{"formula": "IrMgH", "sg": "P4/mmm, No. 123", "xc": "r2SCAN meta-GGA", "ΔEf [eV atom⁻¹]": -0.33}
{"formula": "Cs₂TeSeS", "sg": "Cc, No. 9", "xc": "r2SCAN+rVV10", "average volume per atom [Å^3/atom]": 37.0}
{"formula": "BiXeI₃", "sg": "R3m, No. 160", "xc": "r2SCAN+rVV10", "calculated density [g/cm^3]": 5.08, "E_coh per atom [eV atom⁻¹]": 1.70}
{"formula": "Y₂O₆C₂", "sg": "C2/m, No. 12", "xc": "r2SCAN meta-GGA", "ΔEf [eV atom⁻¹]": -2.56}
{"formula": "CdBi₂GeO₆", "sg": "Cc, No. 9", "xc": "HSE06 hybrid DFT", "ΔEf [eV atom⁻¹]": -1.30}
{"formula": "ScRh6Ir", "sg": "Fm-3m", "case": "wavelength: 633, thickness: 10", "xc": "PBEsol, for the best-conducting or the mean polarisation", "lowest plasmon energy for the electric field along the most conductive direction or averaged over directions [eV]": 9.42}
{"formula": "Zr2TiIn", "sg": "P4/mmm", "xc": "DFT (PBE)", "calculated density [g/cm^3]": 6.82, "energy relative to competing phases [meV per atom]": 22, "E_coh per atom [eV atom⁻¹]": 5.19, "density of states at the Fermi level [per eV per atom]": 0.89}
{"formula": "Zn₃Rh₂Y", "sg": "Imma, No. 74", "case": "spin-unpolarized", "xc": "r2SCAN meta-GGA", "average volume per atom [Å^3/atom]": 16.3}
{"formula": "Zr₃LiN₄", "sg": "Pm3̄m, No. 221", "xc": "r2SCAN meta-GGA", "dω/dP of the highest-frequency Γ-point mode [cm⁻¹ per GPa]": 3.14, "−∂ln ω/∂ln V of the highest-frequency phonon at Γ": 1.35, "γ_min for Γ-point modes with ω > 50 cm⁻¹": 1.10, "B (hydrostatic compression) [GPa]": 240, "highest Γ-point phonon frequency without LO–TO splitting [cm-1]": 556}
{"formula": "MgTi3N4", "sg": "Cmmm", "xc": "r2SCAN meta-GGA", "ΔEf [eV atom⁻¹]": -1.74}
{"formula": "perovskite potassium zinc trifluoride", "measured": "electronic permittivity = 2.17 (single crystal, infrared reflectivity at room temperature)", "xc": "r2SCAN meta-GGA", "high-frequency dielectric constant": 2.28}
{"formula": "Cd₂LaSi₂", "sg": "I4/mmm, No. 139", "xc": "r2SCAN meta-GGA", "highest Γ-point phonon frequency without LO–TO splitting [cm-1]": 244, "lowest optical phonon frequency [cm-1]": -32}
{"formula": "PdLaP", "sg": "P6₃/mmc, No. 194", "xc": "r2SCAN+rVV10", "ΔEf [eV atom⁻¹]": -1.44}
{"formula": "Pr2Pt8B", "sg": "Amm2", "xc": "r2SCAN+rVV10", "transport spin polarization (negative if minority spins dominate) [%]": 0.0, "square root of the Fermi-surface average of v_F² [10⁵ m/s]": 4.66, "minimum plasma energy ħω_p over all directions [eV]": 2.59, "ρλ product [10⁻¹⁶ Ω m²]": 20.2, "resistivity × electron MFP, best axis [10⁻¹⁶ Ω m²]": 12.6, "ρλ along the worst axis [10⁻¹⁶ Ω m²]": 35.3}
{"formula": "Sn₅SiO₁₂P₂", "sg": "Iba2, No. 45", "xc": "r2SCAN meta-GGA", "electronic dielectric permittivity εel (r2SCAN meta-GGA)": 3.82}
{"formula": "GaKSi", "sg": "P6₃/mmc, No. 194", "xc": "r2SCAN meta-GGA", "calculated density [g/cm^3]": 2.81, "energy relative to competing phases [meV per atom]": -31, "E_coh per atom [eV atom⁻¹]": 2.98}
{"formula": "TlBiI₄O₁₂", "sg": "P2₁2₁2, No. 18", "xc": "HSE06 hybrid DFT", "theoretical minimum direct energy gap [eV]": 3.18, "theoretical band gap with SOC [eV]": 2.78}
{"formula": "BaMg2Cd4", "sg": "I4/mmm", "xc": "r2SCAN+rVV10", "average volume per atom [Å^3/atom]": 24.7}
{"formula": "CaTe₂", "sg": "P4/nmm, No. 129", "xc": "r2SCAN+rVV10", "net magnetization [μ_B/atom]": 0.00}
{"formula": "Li2Ge2O5", "sg": "Pmn21", "xc": "r2SCAN meta-GGA", "average volume per atom [Å^3/atom]": 10.4}
{"formula": "Ta₃ScO₆", "sg": "P6₃22, No. 182", "xc": "r2SCAN meta-GGA", "net magnetization [μ_B/atom]": 0.00}
{"formula": "ScRh3B2", "sg": "P6222", "case": "no spin", "xc": "r2SCAN meta-GGA", "average volume per atom [Å^3/atom]": 12.3}
{"formula": "Ni₃BiSe₆", "sg": "R3̄, No. 148", "xc": "a learned potential, which relaxed it where DFT didn't", "MLIP-relaxed volume [Å^3/atom]": 22.20, "MLFF formation energy at the MLFF-optimized geometry [eV atom⁻¹]": -0.255, "energy above hull after MLIP-only relaxation [meV per atom]": 104}
{"formula": "ZnYbH₃", "sg": "Pm3̄m, No. 221", "xc": "r2SCAN meta-GGA", "ΔEf [eV atom⁻¹]": -0.13}